Computed values

At the MACE-MPA-0 (machine-learned potential) level, Mg5Zn2O7 (space group #12) shows a shear modulus (Hill average) of 92.96 GPa, a Young's modulus (Hill average) of 232.2 GPa and a Poisson's ratio (Hill average) of 0.249. At the SevenNet-0 (machine-learned potential) level, Li2Ga2SO3 (space group #7) shows a shear modulus (Hill average) of 30.12 GPa, a Young's modulus (Hill average) of 77.05 GPa, a highest zone-centre vibration of the computed cell of 600.2 cm⁻¹, an energy of mixing from LiGaO2 and LiGaS2 in the Pna21 structure of 79.15 meV/atom, a Poisson's ratio (Hill average) of 0.279 and a longitudinal speed of sound in a polycrystal of 5.176 km/s. According to PET-OMat-S (machine-learned potential), TiSiC2 (space group #156) has a shear modulus (Hill average) of 78.08 GPa, a Young's modulus (Hill average) of 203.8 GPa, an elastic constant C11 of 313.7 GPa, an elastic constant C12 of 103.4 GPa, an elastic constant C13 of 99.47 GPa and an elastic constant C33 of 334.5 GPa. At the MACE-MPA-0 (machine-learned potential) level, YScAl2N4 (space group P1) shows a shear modulus (Hill average) of 89.80 GPa, a Young's modulus (Hill average) of 214.0 GPa, a highest zone-centre vibration of the computed cell of 651.1 cm⁻¹, an energy of mixing from YSc3N4 and YAl3N4 in the C2/m structure of 44.43 meV/atom, a Poisson's ratio (Hill average) of 0.192 and a longitudinal speed of sound in a polycrystal of 7.273 km/s. According to PET-OMAD-S (machine-learned potential), HfTa4C5 (space group #12) has a shear modulus (Hill average) of 160.6 GPa and a Young's modulus (Hill average) of 406.8 GPa. As measured, Ta0.8Hf0.2C (alloy, Fm-3m) has a Young's modulus of 484 GPa (nanoindentation). At the PET-MAD-S 1.6 (machine-learned potential) level, HfZrSi2 (space group Pmc21) shows a shear modulus (Hill average) of 89.85 GPa and a Young's modulus (Hill average) of 220.2 GPa. At the MACE-MPA-0 (machine-learned potential) level, PtPdSi2 (space group #31) shows a shear modulus (Hill average) of 64.80 GPa and a Young's modulus (Hill average) of 172.0 GPa. At the PET-OMAD-S (machine-learned potential) level, CsPbBrCl2 perovskite (space group #123) shows a shear modulus (Hill average) of 7.26 GPa, a Young's modulus (Hill average) of 19.61 GPa, a highest zone-centre vibration of the computed cell of 130.8 cm⁻¹, a Poisson's ratio (Hill average) of 0.351, a longitudinal speed of sound in a polycrystal of 2.685 km/s and a transverse speed of sound in a polycrystal of 1.285 km/s. According to MACE-MPA-0 (machine-learned potential), KNaTaNbO6 (space group #47) has a shear modulus (Hill average) of 101.4 GPa, a Young's modulus (Hill average) of 254.8 GPa, a highest zone-centre vibration of the computed cell of 864.0 cm⁻¹, a Poisson's ratio (Hill average) of 0.256, a longitudinal speed of sound in a polycrystal of 7.484 km/s and a transverse speed of sound in a polycrystal of 4.284 km/s. At the SevenNet-0 (machine-learned potential) level, In2PSb (space group #160) shows a shear modulus (Hill average) of 11.81 GPa, a Young's modulus (Hill average) of 32.14 GPa, an elastic constant C11 of 54.40 GPa, an elastic constant C12 of 29.17 GPa, an elastic constant C13 of 29.05 GPa and an elastic constant C33 of 62.72 GPa. At the PET-MAD-S 1.6 (machine-learned potential) level, ScTaC2 (space group #166) shows a shear modulus (Hill average) of 168.0 GPa, a Young's modulus (Hill average) of 401.5 GPa, an elastic constant C11 of 439.2 GPa, an elastic constant C12 of 104.3 GPa, an elastic constant C13 of 112.7 GPa and an elastic constant C33 of 436.8 GPa. According to PBEsol, rock-salt PbSe (space group #225) has a shear modulus (Hill average) of 29.43 GPa, a Young's modulus (Hill average) of 74.66 GPa, an elastic constant C11 of 135.3 GPa, an elastic constant C12 of 12.98 GPa, an elastic constant C44 of 17.16 GPa and a Poisson's ratio (Hill average) of 0.269. Experiment gives it a shear modulus of 25.3 GPa (300 K, from measured sound speeds, ultrasonic pulse-echo), a Young's modulus of 64.8 GPa, a C11 of 124 GPa (cubic), a C12 of 19.3 GPa (rock salt, 298 K), a C44 of 15.9 GPa (300 K) and a Poisson's ratio of 0.29 (300 K, from measured sound speeds, ultrasonic pulse-echo). According to PET-OMAD-S (machine-learned potential), wurtzite CdSe (space group #186) has a shear modulus (Hill average) of 14.21 GPa, a Young's modulus (Hill average) of 39.02 GPa, an elastic constant C11 of 70.72 GPa, an elastic constant C12 of 44.69 GPa, an elastic constant C13 of 37.22 GPa and an elastic constant C33 of 82.01 GPa. When it is measured, the shear modulus is 15.3 GPa, the Young's modulus is 50 GPa, the C11 is 74 GPa (hexagonal, class 6mm), the C12 is 45.16 GPa (hexagonal, single crystal, 298 K), the C13 is 39.26 GPa (wurtzite, single crystal, 298 K, adiabatic) and the C33 is 84.5 GPa (wurtzite). At the r2SCAN+rVV10 level, alpha-Al2O3 (space group #167) shows a shear modulus (Hill average) of 166.9 GPa, a Young's modulus (Hill average) of 412.3 GPa, an elastic constant C11 of 504.6 GPa, an elastic constant C12 of 164.9 GPa, an elastic constant C13 of 122.6 GPa and an elastic constant C33 of 507.7 GPa. As measured, it has a shear modulus of 163 GPa (trigonal, polycrystal, 293 K), a Young's modulus of 390 GPa (α, ceramic), a C11 of 497.35 GPa (trigonal, single crystal, 300 K), a C12 of 163 GPa (corundum, single crystal, adiabatic), a C13 of 111 GPa (trigonal, single crystal, 298 K, adiabatic) and a C33 of 503.3 GPa (sapphire, single crystal). At the r²SCAN level, CdZnTe2 (space group #8) shows a shear modulus (Hill average) of 18.65 GPa, a Young's modulus (Hill average) of 49.10 GPa, a Poisson's ratio (Hill average) of 0.316, a longitudinal speed of sound in a polycrystal of 3.502 km/s, a transverse speed of sound in a polycrystal of 1.815 km/s and an elastic Debye temperature of 191.0 K. According to MACE-MPA-0 (machine-learned potential), BaEu3O4 (space group #221) has a shear modulus (Hill average) of 51.59 GPa, a Young's modulus (Hill average) of 126.6 GPa, a highest zone-centre vibration of the computed cell of 316.3 cm⁻¹, an energy of mixing from EuO and BaO in the Fm-3m structure of 82.02 meV/atom, a Poisson's ratio (Hill average) of 0.227 and a longitudinal speed of sound in a polycrystal of 4.400 km/s.